Simulation summary

PtFe<sub>6</sub>Ge<sub>2</sub>O<sub>9</sub> in I-42m by PBE+U -> lattice constant a 7.041 Å, lattice constant c 10.05 Å
wurtzite GaAs in P6<sub>3</sub>mc by PBE+D3 -> volume 23.5 Å³/atom [experimental value: GaAs (F-43m): volume = 22.59 Å³/atom (diffraction)]
CoAg intermetallic in Cmmm by r2SCAN meta-GGA -> density of states within about 0.2 eV of the Fermi level 0.611 states/eV per atom, mean Fermi velocity 4.790 10⁵ m/s, spin polarisation near the Fermi level -57.99 %, largest spin moment on one atom 2.077 μB
W3TlO9 in P6mm, -2.4% biaxial strain in the (10-10) plane by DFT (PBE) (remark: doubtful) -> energy relative to the unstrained cell 25.69 meV/atom